First-principles data

crystal & symmetry & system & functional & result & observed \\
\hline
ZnLi$_{7}$ & P$\bar{6}$m2 & - & PBEsol & theoretical density 1.346 g/cm^3; ⟨d$_{NN}$⟩ 2.850 angstrom; cell length a 5.812 angstrom; length of lattice vector c 4.806 angstrom; average nearest-neighbor distance around Li (CN = 12) 2.922 angstrom; average nearest-neighbor distance around Zn (CN = 12) 2.898 angstrom & - \\
MoTa$_{2}$CN$_{2}$ & Amm2 & - & PBEsol & theoretical density 12.33 g/cm^3; ⟨d$_{NN}$⟩ 2.052 angstrom; cell length a 2.875 angstrom; unit-cell edge length b 9.088 angstrom; length of lattice vector c 5.132 angstrom; ⟨d$_{NN}$⟩ (Mo site, 3-fold coordination) 2.002 angstrom & - \\
bcc Sn & Im$\bar{3}$m & - & PBEsol & theoretical density 7.575 g/cm^3; ⟨d$_{NN}$⟩ 3.233 angstrom; cell length a 3.734 angstrom; min. NN distance for Sn 3.233 angstrom & Sn (white tin, I41/amd): density 7.29 g/cm³ (288 K) \\
ZnHgCdTe$_{3}$ & P3m1 & - & PBEsol & theoretical density 6.545 g/cm^3; ⟨d$_{NN}$⟩ 2.724 angstrom; cell length a 4.492 angstrom; length of lattice vector c 11.05 angstrom; ⟨d$_{NN}$⟩ (Cd site, 4-fold coordination) 2.789 angstrom & - \\
Ta2CuAl & P4/mmm & - & PBEsol & theoretical density 12.16 g/cm^3; ⟨d$_{NN}$⟩ 2.746 angstrom; cell length a 2.788 angstrom; length of lattice vector c 7.952 angstrom; ⟨d$_{NN}$⟩ (Ta site, 12-fold coordination) 2.796 angstrom & - \\
LiN3 & R-3m & - & r2SCAN & theoretical density 1.886 g/cm^3; ⟨d$_{NN}$⟩ 1.439 angstrom; cell length a 3.232 angstrom; length of lattice vector c 14.29 angstrom; ⟨d$_{NN}$⟩ (Li site, 6-fold coordination) 2.221 angstrom & LiN3 (monoclinic, C2/m): density 1.83 g/cm³ \\
Zr2HfCN2 & I4/mmm & - & PBEsol & theoretical density 9.283 g/cm^3; ⟨d$_{NN}$⟩ 2.276 angstrom; cell length a 3.231 angstrom; length of lattice vector c 13.74 angstrom; ⟨d$_{NN}$⟩ (Zr site, 6-fold coordination) 2.288 angstrom & - \\
Al$_{3}$As$_{2}$Sb & I$\bar{4}$m2 & - & PBEsol & theoretical density 3.911 g/cm^3; ⟨d$_{NN}$⟩ 2.509 angstrom; cell length a 4.138 angstrom; length of lattice vector c 17.49 angstrom; ⟨d$_{NN}$⟩ (Al site, 4-fold coordination) 2.532 angstrom & - \\
Al$_{2}$RuNi & P4/mmm & - & PBEsol & theoretical density 7.078 g/cm^3; ⟨d$_{NN}$⟩ 2.535 angstrom; cell length a 2.972 angstrom; length of lattice vector c 5.677 angstrom; ⟨d$_{NN}$⟩ (Ru site, 14-fold coordination) 2.705 angstrom & - \\
zinc blende AlP & - & under biaxial strain of +3% in the (001) plane & PBEsol & theoretical density 2.292 g/cm^3; ⟨d$_{NN}$⟩ 2.391 angstrom; shortest P nearest-neighbour distance 2.391 angstrom; longest center-to-vertex distance in the P coordination polyhedron 2.391 angstrom; out-of-plane strain normal to (001) -3.230 % & unstrained AlP (cubic, F-43m): density 2.4 g/cm³ (300 K) \\
SrMg2Sb2 & P-3m1 & - & PBEsol & theoretical density 4.246 g/cm^3; ⟨d$_{NN}$⟩ 2.962 angstrom; cell length a 4.701 angstrom; length of lattice vector c 7.759 angstrom; ⟨d$_{NN}$⟩ (Sb site, 4-fold coordination) 2.874 angstrom & density 4.2 g/cm³ (Al2CaSi2 type, X-ray density), a = 4.701, c = 7.822 Å (polycrystal, powder X-ray diffraction) \\
MgBaS$_{2}$ & P4/mmm & - & PBEsol & theoretical density 3.605 g/cm^3; ⟨d$_{NN}$⟩ 2.952 angstrom; average nearest-neighbor distance around Mg (CN = 6) 2.962 angstrom; average nearest-neighbor distance around Ba (CN = 6) 2.962 angstrom & - \\